We ran r2SCAN+D3(BJ)-ATM on tantalum-site ruthenium in α-SrTa2O6 (substituted fraction x = 1/8) and found that its theoretical widest gap in the density of states around EF is 1.366 eV and its theoretical E_gap (HOMO-LUMO) is 1.366 eV. In experiments on undoped SrTa2O6 (Pnma), the band gap is 4.4 eV (powder, diffuse-reflection absorption spectroscopy). When TiFeTe (space group F-43m) is calculated with DFT (LDA), the theoretical widest gap in the density of states around EF is 0.933 eV and the theoretical E_gap (HOMO-LUMO) is 0.933 eV. We ran DFT-PBEsol on MgMnIn4S8 (space group R3m) (remark: not the ground state) and found that its electronic DOS in a window of about ±0.4 eV centered on the Fermi energy is 0.119 states/eV per atom, its spin polarisation near the Fermi level is 72.04 % and its maximum site-projected spin moment is 4.234 μB. When oxygen-site sulfur in SrCu2O2 (space group I4_1/amd) (substituted fraction x = 1/20) is calculated with DFT-PBEsol, the theoretical widest gap in the density of states around EF is 1.627 eV and the theoretical E_gap (HOMO-LUMO) is 1.627 eV. In experiments on undoped SrCu2O2 (I41/amd), the band gap is 3.3 eV (298 K). We ran PET-OMAD-S (machine-learned potential) on a neutral calcium-site vacancy (14-fold site) in Ca3Pt3Cu (space group Cmcm) (42-atom supercell, elemental reference states) and found that its defect formation enthalpy ΔHf is 2.97 eV. When Ni9Sn2Sb (space group I4/mmm) is calculated with hybrid DFT (HSE06), the electronic DOS in a window of about ±0.4 eV centered on the Fermi energy is 0.428 states/eV per atom. When strontium-site hafnium (8-fold site) in β-Sr2SiO4 (space group P2_1/c) (substituted fraction x = 1/8) is calculated with SCAN+rVV10 (remark: doubtful: differences from other cells or methods may come from unequal k-meshes, smearings or other settings), the maximum site-projected spin moment is 1.048 μB. We ran optPBE-vdW on CoRhAs2 (space group Pmn2_1) and found that its electronic DOS in a window of about ±0.4 eV centered on the Fermi energy is 0.558 states/eV per atom. We ran DFT (r2SCAN) on the (001) facet of CaPb4S5 (space group Immm) (t_film = 10.4 Å) and found that its IP is 4.46 eV. When VTe2H (space group R3m) is calculated with rVV10, the orientationally averaged effective hole mass (harmonic average) is 0.468 m0, the G_VRH is 21.31 GPa, the Young's modulus (Voigt–Reuss–Hill average) is 54.84 GPa, the elastic stiffness constant C11 is 121.5 GPa and the elastic stiffness constant C12 is 47.89 GPa. When the (100) facet of Ge5Si (space group C2/m) (film thickness: 11.9 Å, termination: H) is calculated with DFT (LDA) (remark: doubtful: it includes the strain energy of another functional's geometry), the surface formation energy with respect to the bulk and H2 molecules is 0.281 J m-2. We ran r2SCAN-L on the neutral hydrogen interstitial in Ca2Ir2GaSi (space group P4mm) (24-atom supercell, elemental reference states) (remark: doubtful: it includes the strain energy of another functional's geometry) and found that its defect formation enthalpy ΔHf is -0.45 eV. We ran GFN1-xTB (tight binding) on a neutral sulfur-site vacancy (site 2 of 3) in NbW3S3Se5 (space group Pm) (calculated in a cell of 24 atoms) and found that its electronic DOS in a window of about ±0.4 eV centered on the Fermi energy is 0.409 states/eV per atom. When selenium-site tellurium (site 1 of 4) in GeBi4Se7 (space group P-3m1) (substituted fraction x = 1/21) is calculated with DFT (LDA) (remark: doubtful: it includes the strain energy of another functional's geometry), the substitutional energy is 0.56 eV. When the (101) facet of RhCo (space group P4/mmm) (t_film = 10.5 Å) is calculated with WC, the magnetization M is 1.26 μB per atom. We ran hybrid DFT (HSE06) on LaNi3Zn2 (space group Cmcm) and found that its theoretical bandgap is 0.00 eV.